Computed values

PET-OMat-S (machine-learned potential) predicts that Sc2InN3 (Pmmm, orthorhombic) has an average volume per atom of 12.0 Å³ per atom. vdW-DF3-opt2 gives TaRu2 (P-6m2, hexagonal) an average volume per atom of 15.0 Å³ per atom. LDA gives CuNiSn4 (P4/mmm, tetragonal) an average volume per atom of 20.2 Å³ per atom. HSE06 gives hcp Cd (-2.25% [11-20] uniaxial strain) an average volume per atom of 22.2 Å³ per atom. Experiment gives unstrained Cd (P63/mmc) a volume of 21.59 Å³/atom (diffraction). r2SCAN+D3(BJ)-ATM gives Rb2Li2ThO4 (C2/m, monoclinic) (under biaxial strain of +2.25% in the (010) plane) an average volume per atom of 16.5 Å³ per atom. rVV10 gives beta-As2Te3 (R-3m) an average volume per atom of 29.5 Å³ per atom. In the lab, As2Te3 (C2/m) shows a volume of 28.35 Å³/atom (300 K, diffraction). HSE06 gives Sr4SbTe2Cl (I4/mmm, tetragonal) an average volume per atom of 36.4 Å³ per atom. r²SCAN gives γ-TiCu (under biaxial strain of +2.4% in the (100) plane) an average volume per atom of 14.4 Å³ per atom. Experiment gives unstrained TiCu (P4/nmm) a volume of 14.22 Å³/atom (diffraction).